[HSE] (SCl3)(ICl4) [Cm]: theoretical bandgap = 2.92 eV
[r2SCAN+rVV10] TaAgCl7 [Imma]: theoretical bandgap = 0.00 eV
[r2SCAN+rVV10] Th2TlTe6 [Amm2]: theoretical bandgap = 0.00 eV
[HSE] MoYI4Br2 [C2]: theoretical bandgap = 2.70 eV
[DD-r2SCANH with spin-orbit coupling] tolovkite (IrSbS): theoretical bandgap = 1.94 eV
[GGA-PBE] Mg2IrP [P63/mmc]: theoretical bandgap = 0.00 eV
[HSEsol] AgLiTe [P4/nmm]: theoretical bandgap = 1.38 eV
[GGA-PBE] NbTa4Si2B [Cc]: theoretical bandgap = 0.00 eV
[r2SCAN+rVV10] Sn2LuRbSe6 [P1]: theoretical bandgap = 1.88 eV
[HSE] InPS4 [I-4]: theoretical bandgap = 3.46 eV; vs measured: band gap 3.44 eV
[HSE] Sr2NI [R-3m]: theoretical bandgap = 2.84 eV
[r2SCAN+rVV10] PdNi2Br6 [P-3m1]: theoretical bandgap = 0.71 eV